NiAs-type IrSn (space group P63/mmc)
functional: DFT-PBEsol
cell parameter a: 3.9813 Å
length of lattice vector c: 5.5925 Å
experiment: a = 3.988, c = 5.567 Å (NiAs type)

ZrO2 (polar orthorhombic Pca2₁) doped with Er on 18.8% of the cation sublattice and charge-balanced by vacancies on 4.69% of O sites, zero pressure, one Zr26Er6O61 SQS
functional: hybrid DFT (HSE06)
remark: not checked against measurements; the polar phase is strongly distorted; a more distorted form of the stress-free polar phase is lower
a-axis lattice constant: 5.243 Å
lattice parameter b: 5.121 Å
unit-cell dimension along the c axis: 5.158 Å

Be/Ti co-substituted wurtzite AlN with cation-site fractions of 8.33% Be and 8.33% Ti, zero pressure, one Al40Be4Ti4N48 SQS
functional: DFT-PBEsol
remark: not checked against measurements
a-axis lattice constant: 3.115 Å
unit-cell dimension along the c axis: 4.933 Å

180° wall between polar domains on the (11-20) plane of wurtzite Al0.667Y0.333N, armchair inversion domain boundary, single random configuration of 240 sites
functional: r2SCAN+rVV10
single-domain lattice parameter a: 3.355 Å
monodomain lattice parameter c: 5.128 Å

SnP (space group I4mm)
functional: DFT-PBEsol
cell parameter a: 3.8212 Å
length of lattice vector c: 5.9336 Å
experiment: a = 3.831, c = 5.963 Å

cation-codoped polar orthorhombic HfO2 containing La (12.5% of cation sites) and Ta (12.5% of cation sites), zero pressure, one Hf24La4Ta4O64 SQS
functional: r2SCAN+rVV10
remark: not checked against measurements; the polar phase is strongly distorted
a-axis lattice constant: 5.343 Å
lattice parameter b: 5.086 Å
unit-cell dimension along the c axis: 5.147 Å

a (111) superlattice of perovskite SrTiO3 and BaTiO3, 2 and 2 cation planes in turn, stress-free, space group Cm, pseudocubic axes a ≤ b ≤ c
functional: DFT-PBEsol
remark: not checked against measurements
a-axis lattice constant: 3.939 Å
b: 3.940 Å
length of lattice vector c: 3.945 Å
volume per formula unit: 61.23 Å^3
average cation–anion–cation bond angle between linked octahedra: 173.8 deg
maximum lattice angle deviation from 90°: 0.2 deg

Lu2Ir3Si5 (space group Ibam), axes c < a < b
functional: DFT (r2SCAN)
cell parameter a: 9.950 Å
b: 11.279 Å
length of lattice vector c: 5.749 Å
experiment: a = 9.915, b = 11.287, c = 5.722 Å (orthorhombic U2Co3Si5 type, 300 K, Ibam setting, powder XRD, on the paper's own axes)

wurtzite GaN with Sc on 8.33% of the cation sites, (0001) film at -2% biaxial strain, one quasi-random Ga44Sc4N48 cell
functional: DFT (LDA)
remark: not checked against measurements
a-axis lattice constant: 3.116 Å
unit-cell dimension along the c axis: 5.216 Å

perovskite SrTiO3/BaZrO3 (001) superlattice, 3 and 1 cation planes in turn, stress-free, space group Pc, pseudocubic axes a ≤ b
functional: DFT-PBEsol
remark: not checked against measurements
a-axis lattice constant: 3.982 Å
b: 3.982 Å
length of lattice vector c: 3.957 Å
volume per formula unit: 62.74 Å^3
average cation–anion–cation bond angle between linked octahedra: 167.6 deg
maximum lattice angle deviation from 90°: 0.2 deg

Sr5Ti4O13 (Ruddlesden-Popper), (001) film at +1% biaxial strain, space group Cmc21, the ideal Ruddlesden-Popper cell's axes a ≤ b
functional: r2SCAN+rVV10
remark: not checked against measurements; its symmetry isn't settled
a-axis lattice constant: 3.932 Å
b: 3.932 Å
length of lattice vector c: 35.651 Å
volume per formula unit: 275.55 Å^3
average cation–anion–cation bond angle between linked octahedra: 176.3 deg

TiO2 in the rutile structure with Ti partially replaced by La and P (1 and 1, respectively, in 8 formula units), most stable ordering identified (P1), optimized at zero stress, undistorted rutile axes labeled so that a ≤ b
functional: DFT-PBEsol
remark: not checked against measurements; the rutile cell is partly reconstructed
a-axis lattice constant: 4.736 Å
b: 5.450 Å
length of lattice vector c: 2.881 Å
volume per formula unit: 36.35 Å^3
maximum lattice angle deviation from 90°: 11.6 deg

Al (space group Fm-3m), under a constant hydrostatic pressure of 4 GPa
functional: DFT (r2SCAN)
cell parameter a: 3.936 Å
experiment: Al (fcc, Fm-3m) at ambient pressure: a = 4.05 Å

random zinc-blende Ga0.75Al0.25Sb alloy
functional: DFT (r2SCAN)
lattice parameter (a): 6.145 Å
average Al-Sb bond length: 2.670 Å
average Ga-Sb bond length: 2.658 Å

Ca/Hf co-substituted wurtzite Al0.67Sc0.33N with cation-site fractions of 2.08% Ca and 2.08% Hf, zero pressure, one Al30Sc16HfCaN48 SQS
functional: hybrid DFT (HSE06)
remark: not checked against measurements
a-axis lattice constant: 3.290 Å
unit-cell dimension along the c axis: 5.001 Å

rs-GaN with 25 cation% Zn and 12.5 cation% Nb, zero pressure, one Ga30Zn12Nb6N48 SQS
functional: DFT (LDA)
remark: not checked against measurements
a-axis lattice constant: 4.247 Å

h-BN-like Al0.83Sc0.17N with 33.3% Ga substitution on the cation sublattice, layers constrained to be planar, zero pressure, one Al24Ga16Sc8N48 SQS
functional: DFT (r2SCAN)
a-axis lattice constant: 3.371 Å
unit-cell dimension along the c axis: 4.377 Å

180° wall between polar domains on the (11-20) plane of wurtzite Zn0.833Mg0.167O, armchair inversion domain boundary, single random configuration of 240 sites
functional: r2SCAN+rVV10
single-domain lattice parameter a: 3.232 Å
monodomain lattice parameter c: 5.178 Å

Sr2Bi3 (space group Pnna), axes c < b < a
functional: DFT (r2SCAN)
remark: without dispersion, so weakly bound layers or chains may lie too far apart
cell parameter a: 15.701 Å
b: 6.850 Å
length of lattice vector c: 6.653 Å
experiment: a = 15.631, b = 6.793, c = 6.599 Å (diffraction, on the paper's own axes)

NiAs-type lanthanum monoiodide
functional: RPBE
remark: the structure isn't fully relaxed; without dispersion, so weakly bound layers or chains may lie too far apart
cell parameter a: 4.023 Å
length of lattice vector c: 9.897 Å
experiment: a = 3.929, c = 9.712 Å (diffraction)

vacancy-compensated Ca-doped wurtzite Al0.67Sc0.33N (Ca on 6.25% of cation sites, vacancies on 2.08% of N sites), zero pressure, one Al29Sc16Ca3N47 SQS
functional: hybrid DFT (HSE06)
remark: not checked against measurements
a-axis lattice constant: 3.319 Å
unit-cell dimension along the c axis: 4.968 Å

polar orthorhombic (Pca21) Hf0.5Zr0.5O2 with La on 6.25% of the cation sites and compensating vacancies on 1.56% of the O sites, (001) film at 0% biaxial strain, one quasi-random Hf15Zr15La2O63 cell
functional: DFT (r2SCAN)
remark: not checked against measurements
a-axis lattice constant: 5.298 Å
lattice parameter b: 5.078 Å
unit-cell dimension along the c axis: 5.124 Å

polar orthorhombic (Pca21) ZrO2 with Sn on 6.25% of the cation sites and uncompensated vacancies on 3.12% of the O sites, stress-free, one quasi-random Zr30Sn2O62 cell
functional: r2SCAN+rVV10
remark: not checked against measurements
a-axis lattice constant: 5.292 Å
lattice parameter b: 5.046 Å
unit-cell dimension along the c axis: 5.100 Å

wurtzite Zn0.67Mg0.33O doped with La (8.33% of cation sites), charge-compensated by cation vacancies (4.17% of cation sites), zero pressure, one Zn26Mg16La4O48 SQS
functional: DFT-PBEsol
remark: not checked against measurements
a-axis lattice constant: 3.282 Å
unit-cell dimension along the c axis: 5.230 Å

gallium-doped wurtzite Al0.75Sc0.25N (16.7% of cation sites), (0001) film, equibiaxial strain +1%, one SQS realization, cell contents Al28Sc12Ga8N48
functional: r2SCAN+rVV10
remark: not checked against measurements
a-axis lattice constant: 3.260 Å
unit-cell dimension along the c axis: 5.002 Å

TiO2:Mg (anatase, 1 Mg_Ti and 1 Mg_int in 16 formula units), lowest-energy configuration found, zero stress, space group Pmm2, ideal anatase axes a ≤ b
functional: DFT (LDA)
remark: not checked against measurements
a-axis lattice constant: 3.776 Å
b: 3.802 Å
length of lattice vector c: 9.353 Å
volume per formula unit: 33.57 Å^3

Zn-Nb co-doped h-BN-like GaN (8.33% Zn, 4.17% Nb of cation sites), constrained to be planar, zero pressure, one Ga42Zn4Nb2N48 SQS
functional: r2SCAN+rVV10
remark: not checked against measurements
a-axis lattice constant: 3.316 Å
unit-cell dimension along the c axis: 4.728 Å

TiO2 in the rutile structure with Gd on 2 of the Ti sites and 1 O site left vacant in 8 formula units, most stable ordering identified (C2), optimized at zero stress, undistorted rutile axes labeled so that a ≤ b
functional: DFT (LDA)
remark: not checked against measurements
a-axis lattice constant: 4.718 Å
b: 4.718 Å
length of lattice vector c: 3.121 Å
volume per formula unit: 34.51 Å^3
maximum lattice angle deviation from 90°: 6.7 deg

CaTiO3 crystallized in a perovskite lattice, (001)-oriented film under 0% biaxial strain, Pnma phase, pseudocubic axes with a ≤ b
functional: r2SCAN+rVV10
remark: not checked against measurements
a-axis lattice constant: 3.809 Å
b: 3.809 Å
length of lattice vector c: 3.811 Å
volume per formula unit: 55.28 Å^3
average cation–anion–cation bond angle between linked octahedra: 154.3 deg
maximum lattice angle deviation from 90°: 0.9 deg

Y-doped zinc-blende AlN (8.33% of cations replaced), zero pressure, one Al44Y4N48 SQS
functional: DFT (LDA)
remark: not checked against measurements
a-axis lattice constant: 4.411 Å

half-Heusler MgPtSb
functional: DFT-PBEsol
cell parameter a: 6.2773 Å
experiment: a = 6.263 Å (filled zincblende type)

B3-type AlN with cation-site occupancies of 4.17% Ca and 4.17% Ti, zero pressure, one Al44Ca2Ti2N48 SQS
functional: DFT (r2SCAN)
remark: not checked against measurements
a-axis lattice constant: 4.415 Å